First-principles data

When Ge substituting for B in ScBSe3 (I-4m2) (under -1.5% of biaxial strain in the (001) plane (on the ordered crystal's own axes), 1 in 5) is calculated with rVV10 (remark: doubtful: it includes the strain energy of another functional's geometry), the ΔE_sub is -0.98 eV. When the (100) surface of CoNiGeSi (P21) (4.6 Å film) is calculated with WC, the work function Φ is 4.57 eV. We ran DFT-PBE on a nanosheet of WMoS4 (remark: doubtful: it includes the strain energy of another functional's geometry) and found that its mixing enthalpy ΔH_mix with respect to MoS2 and WS2 in the same 2D structure is -2.333 meV atom⁻¹. We ran DFT-PBE on Pt2Nb (Immm, No. 71) and found that its average DOS within approximately ±0.2 eV of the Fermi level is 0.536 states/eV per atom and its mean Fermi velocity ⟨vF⟩ is 6.271 10⁵ m/s. We ran DFT-PBE on a slab model of the (0001) surface of YLa3 (thickness: approx. 9 Å) and found that its work function Φ is 3.17 eV. When AgNaF2 (P4/mmm, No. 123) is calculated with DFT-PBEsol, the density ρ is 5.009 g cm⁻³, the nearest-neighbor distance averaged over all atoms is 2.396 angstrom, the mean interatomic distance between silver and its 6 nearest neighbouring atoms is 2.410 angstrom and the mean interatomic distance between sodium and its 6 nearest neighbouring atoms is 2.410 angstrom. When In substituting for Ga (site 2 of 2) in Ga2AlAs3 (P63mc) (1 in 12) is calculated with optB88-vdW (remark: doubtful: it includes the strain energy of another functional's geometry), the ΔE_sub is 0.36 eV. When SnS2 (2H polytype, hexagonal layered, P-3m1) is measured, the electron affinity is 4.16 eV (single crystal, (001) face, 300 K, IPES and XPS secondary electron cut-off). When the (001) facet of tin disulfide (SnS2) (Fd-3m, No. 227) (5.3 Å thick film) is calculated with HSE06@PBE, the E_vac − E_CBM is 4.41 eV.